1. Y2Hf2Ru3Ir in I4mm: OFR2 density of states within about 0.4 eV of the Fermi level 0.308 states/eV per atom
2. B3 zinc oxide, uniaxially strained by -0.8% along [110]: mBEEF volume 12.2 Å³/atom [experimental value: unstrained ZnO (P63mc): volume 11.80 Å³/atom (diffraction)]
3. Sc2CuAgSe4 in I-42m, uniaxially strained by +0.75% along [001]: GGA-PBEsol mean electronic relative permittivity 8.379, long-wavelength refractive index (mean over directions) 2.895
4. Cs2SrMg2S4 in C2/m: WC electron effective mass 0.28 m_e
5. AgCs5I4 in I4/mmm: GGA-PBEsol elastic Debye temperature 90.97 K
6. AlInLi2Se4 in I-4: PET-MAD-S 1.6 (machine-learned potential) elastic constant C44 26.27 GPa, Poisson's ratio (Hill average) 0.289, longitudinal speed of sound in a polycrystal 3.873 km/s, transverse speed of sound in a polycrystal 2.111 km/s, elastic Debye temperature 240.6 K
7. InSc2YN4 in Cmmm, +1% biaxial strain in (001), no Poisson relaxation: PET-OMAD-S (machine-learned potential) lowest optical phonon at the zone centre (negative if imaginary) 111.5 cm⁻¹
8. NbHf2N3 in Immm: HSE03+SOC density of states within about 0.2 eV of the Fermi level 0.263 states/eV per atom
9. PtPd5V2 in I4/mmm: SCAN magnetic moment 0.31 μB/atom
10. wurtzite boron phosphide, uniaxially strained by +2% along [11-20]: GW (G0W0@HSE06) calculated band gap 1.73 eV [experimental value: unstrained BP (F-43m): band gap 2.0 eV (298 K)]
11. NiRuWNb in P-1: HSE calculated band gap 0.00 eV
12. Al3Ga4Ba in P4/mmm: GGA-PBEsol resistivity at 300 K 15.9 μΩ cm